Computed values

At the HSE06 hybrid DFT level, ullmannite-type IrSbSe [P213] shows a theoretical energy gap of 1.92 eV.
According to derived from the RPA on formation and cohesion (on PBEsol's orbitals), monoclinic Ga2S3 [Cc] has a RPA formation energy per S atom of -1.37 eV.
At the r2SCAN meta-GGA level, calcium acetylide-II shows a cell volume per atom of 16.1 Å^3/atom. When CaC2 (P-1) is measured, the volume is 16.32 Å³/atom (diffraction).
At the r2SCAN+rVV10 level, rhombohedral Rb3As7 [R-3, rhombohedral] shows a mass per unit volume of 3.91 g cm⁻³, an energy relative to competing phases of 49 meV per atom and a cohesive energy Ec of 2.80 eV per atom.
At the rev-vdW-DF2 level, orthorhombic mercury(II) chloride (HgCl2) [Pnma, orthorhombic] (species: Cl2) shows a reaction energy for Cl2 evolution of 1.83 eV per molecule and a first-step weight loss due to Cl2 release of 13.1 %.
At the r2SCAN meta-GGA level, Fe7NiN2 [P4mm] shows a maximum local magnetic moment of 2.87 μ_B, a magnetization of 2.17 T, an abs(P(EF)) of 83 % and a lowest energy among non-FM spin configurations, referenced to FM of 29 meV per magnetic atom.
At the HSEsol level, K2PdBr2Cl4 [I4/mmm] shows a formation energy per atom of -1.21 eV per atom.
At the HSE06 hybrid DFT level, orthorhombic BiSnCs [Imm2, orthorhombic] shows a theoretical min. direct gap of 1.02 eV.